First-principles data

* monoclinic WO3 in P21/c, -3% uniaxial strain along [100]: HSE06 lowest optical phonon frequency at Γ (imaginary shown as negative) 39.90 cm⁻¹
* ScZrAu6 in P4/mmm: r²SCAN+SOC volume per atom 18 A^3/atom
* ScNiGe in P-62m: SevenNet-0 (machine-learned potential) lowest optical phonon frequency at Γ (imaginary shown as negative) 91.59 cm⁻¹
* ZrCr2SiC4 in P3m1: MACE-MPA-0 (machine-learned potential) elastic constant C44 56.73 GPa, Poisson's ratio (Voigt–Reuss–Hill average) 0.323
* Ba2Bi2O2Te3 in C2/m: PBEsol (remark: doubtful) electron band mass 0.24 m₀
* ordered Mg0.2Hg0.8S in I-4m2: PBEsol G_Hill 16.01 GPa, E_Hill 44.07 GPa, elastic constant C11 88.11 GPa, elastic constant C12 38.95 GPa, elastic constant C13 53.41 GPa, elastic constant C33 67.96 GPa
* ordered AgBTe0.5SSe0.5 in C2, ε_biax = +3.6% in the (001) plane, all other strains zero: PBEsol energy relative to the unstrained structure 23.07 meV/atom, direction-averaged in-plane stress σip (positive for tension) 5.332 GPa
* 1T-NbTe2, at a pressure of 1 GPa: r²SCAN+D3(BJ) computed band gap Eg 0.0 eV; vs experiment: NbTe2 (C2/m) at ambient pressure: band gap 0 eV (a metal, no gap)
* CaMg2ZnBi2N6 in P1: PET-OMAD-S (machine-learned potential) heat of formation -0.1 eV per atom
* AgSO4 in P-1, +3% biaxial strain parallel to (010): PBEsol volume per atom 15 A^3/atom
* C2HgN2 in I-42d: optPBE-vdW volume per atom 21 A^3/atom; vs experiment: volume 20.90 Å³/atom (diffraction)
* CdSe in Fm-3m, at a pressure of 0.5 GPa: HSE06 volume per atom 23 A^3/atom; vs experiment: CdSe (P63mc) at ambient pressure: volume 28.05 Å³/atom (diffraction)
* YBaCuFeO5 in P4mm, +1% uniaxial strain parallel to [001]: r2SCAN (remark: not the ground state) magnetic moment 0.5 Bohr magnetons per atom
* In3PAsBi in Imm2: PBEsol volume per atom 30 A^3/atom
* Ba6ZrSe2S6 in Fm-3m: PBEsol G_Hill 24.28 GPa, E_Hill 61.24 GPa, elastic constant C11 93.46 GPa, elastic constant C12 17.36 GPa, elastic constant C44 17.83 GPa, highest Γ-point phonon frequency of the simulation cell 281.4 cm⁻¹
* ordered Mg0.5Hg0.5Se in P3m1: PBEsol+D3(BJ) (remark: doubtful: the gap is so narrow that the bands may be crossed or inverted) computed minimum direct energy gap 0.059 eV
* ordered Nb2Te0.25S0.75 in I4mm: HSE06+D3(BJ) heat of formation -0.7 eV per atom
* NaMoAl2F6 in Fm-3m, on the lattice of NaMoTl2F6: HSE06 maximum local spin moment 1.988 μB
* Mg2Pd3Si in R-3m: AM05 density of states N(E) averaged over approximately EF ± 0.2 eV 0.202 states/eV per atom
* Mg6In2N in Fm-3m: PET-OMAD-S (machine-learned potential) compression modulus 50 GPa
* Al2PAs in R-3m, +1.6% biaxial strain in the (0001) plane: HSE06 volume per atom 17 A^3/atom
* Ag3AsO4 in R3c, in the unit cell of Ag3PO4: r2SCAN nearest-neighbor distance averaged over all atoms 1.895 Å, average As-site bond length (4 nearest neighbors) 1.695 Å
* LaCdSi2 in P-3m1: PET-MAD-S 1.6 (machine-learned potential) (remark: without LO-TO splitting) highest Γ-point phonon frequency 278 cm⁻¹
* RuCoNiAl3 in P4mm: r²SCAN+rVV10 density of states N(E) averaged over approximately EF ± 0.2 eV 0.351 states/eV per atom